Simulation summary

WPI, sheet, +3% biaxial strain in its plane / DFT-LDA (remark: doubtful) / N(E) within ~0.2 eV of EF: 0.410 states/eV per atom
ordered HfSi0.75Ge0.25 (No. 10) / PW91 / N(E) within ~0.2 eV of EF: 0.445 states/eV per atom
Nowotny–Juza LiZnP, +1.5% uniaxial strain along [110] / DFT (PBEsol) (remark: without LO-TO splitting) / highest phonon wavenumber at q = 0 (without LO–TO splitting): 378 cm⁻¹; vs expt.: unstrained LiZnP (F-43m): highest zone-centre phonon = 363 cm⁻¹ (Raman scattering)
GaInSiGeO7 (No. 1) / MACE-MPA-0 (machine-learned potential) / lowest Γ-point phonon frequency excluding acoustic modes (imaginary reported as negative): 106.1 cm⁻¹
YSc2InN4 (No. 166), -3.6% uniaxial strain along [0001] / DFT (PBEsol) / a-axis lattice constant: 3.306 Å / c: 30.57 Å / density: 6.020 g/cm3 / mean nearest-neighbor separation: 2.271 Å / shortest Y–X distance (X in the first shell): 2.357 Å / longest Y bond length in the first coordination shell: 2.357 Å
Mg2CuZnO4 (No. 99) / SevenNet-l3i5 (machine-learned potential) / incompressibility: 161 GPa
ordered GaSe0.75S0.25 (No. 156) / PBE+D3 / volume: 24 Å³ per atom
Sc3Zn2InO8 (No. 8) / MACE-MPA-0 (machine-learned potential) / lowest Γ-point phonon frequency excluding acoustic modes (imaginary reported as negative): 82.02 cm⁻¹
CaLiAs (No. 189) / DFT (PBE) (remark: without LO-TO splitting) / highest phonon wavenumber at q = 0 (without LO–TO splitting): 366 cm⁻¹
YNbO4 (No. 115), on the lattice of ScNbO4 / DFT (PBEsol) / mean nearest-neighbor separation: 2.078 Å / average of the 4 shortest interatomic distances from the Y site: 2.145 Å
NaAsSeTe (No. 156) / AM05 / ΔEf: -0.3 eV atom⁻¹
LaCl3 (No. 176), on the lattice of LaBr3 / DFT (PBE) / mean nearest-neighbor separation: 3.005 Å / average of the 11 shortest interatomic distances from the Cl site: 3.466 Å
wurtzite InSb (No. 186) / r2SCAN+rVV10 (remark: doubtful: the gap is so narrow that the bands may be crossed or inverted) / computed minimum direct band gap: 0.117 eV; vs expt.: InSb (zincblende, F-43m): band gap = 0.18 eV (298 K)
Zn3SeTe2 (No. 156) / Stillinger-Weber (force field) / G_Hill: 28.28 GPa / VRH Young's modulus: 74.70 GPa / second-order elastic constant C11: 114.5 GPa / second-order elastic constant C12: 54.15 GPa / second-order elastic constant C13: 45.31 GPa / second-order elastic constant C33: 107.4 GPa
L12 TaIr3 (Pm-3m) / DFT (PBE) / incompressibility: 327 GPa
SnFeGe (No. 46), no spin / DFT (PBEsol) / a-axis lattice constant: 5.173 Å / lattice parameter b: 6.052 Å / c: 6.025 Å / density: 8.705 g/cm3 / mean nearest-neighbor separation: 2.573 Å